tetragonal barium iron tantalum oxide Ba2FeTaO6 (P4/mmm, #123), -2% biaxial strain in the (001) plane | rev-vdW-DF2+U (remark: not the ground state) | calculated band gap: 0.00 eV
rhombohedral ordered MgZr0.5Ti0.5S3 (R3, #146) | PET-OMAD-S (machine-learned potential) | shear modulus (Hill average): 30.62 GPa | Young's modulus (Hill average): 80.84 GPa | elastic constant C11: 117.1 GPa | elastic constant C12: 58.87 GPa | elastic constant C13: 52.43 GPa | elastic constant C33: 113.4 GPa
hexagonal Rb5SeCl3 (P-62m, #189) | MACE-MPA-0+D3(BJ) (machine-learned potential) | formation energy: -1.54 eV/atom
trigonal InGaNSb (P3m1, #156) | PBE+D3(BJ) (remark: doubtful) | mean Fermi velocity: 3.913 10⁵ m/s
zincblende HfC | PBEsol | bulk modulus: 166 GPa; vs measured: HfC (Fm-3m): bulk modulus = 241 GPa (298 K)
orthorhombic GeTiO4 (Cmmm, #65) | WC | calculated band gap: 1.21 eV
La2Bi (I4/mmm), +1.5% biaxial strain in the (001) plane | PBE | density of states within about 0.2 eV of the Fermi level: 1.363 states/eV per atom
TiF2 (Fm-3m) | SevenNet-l3i5 (machine-learned potential) | formation energy: -2.78 eV/atom
Na2PdC2 (P-3m1), -1% biaxial strain in the (0001) plane | HSE06@PBE (remark: doubtful: the k-points may have missed a band edge, or a crossing of bands) | calculated band gap: 1.64 eV; vs measured: unstrained Na2PdC2 (P-3m1): smallest direct gap = 2.09 eV (powder, diffuse reflectance)
matlockite-type YOCl | rev-vdW-DF2 | hole mass (harmonic mean over directions): 0.945 m_e
rhombohedral ordered Sn0.1Ge0.1Si0.8 (R3m, #160) | GFN1-xTB (tight binding) | elastic constant C44: 32.52 GPa | Poisson's ratio (Hill average): 0.293 | Vickers hardness (empirical estimate): 5.665 GPa | longitudinal speed of sound in a polycrystal: 6.535 km/s | transverse speed of sound in a polycrystal: 3.537 km/s | elastic Debye temperature: 413.0 K
calcite-type AlBO3 | PBE | shear modulus (Hill average): 134.5 GPa | Young's modulus (Hill average): 330.4 GPa | elastic constant C11: 477.1 GPa | elastic constant C12: 138.7 GPa | elastic constant C13: 82.37 GPa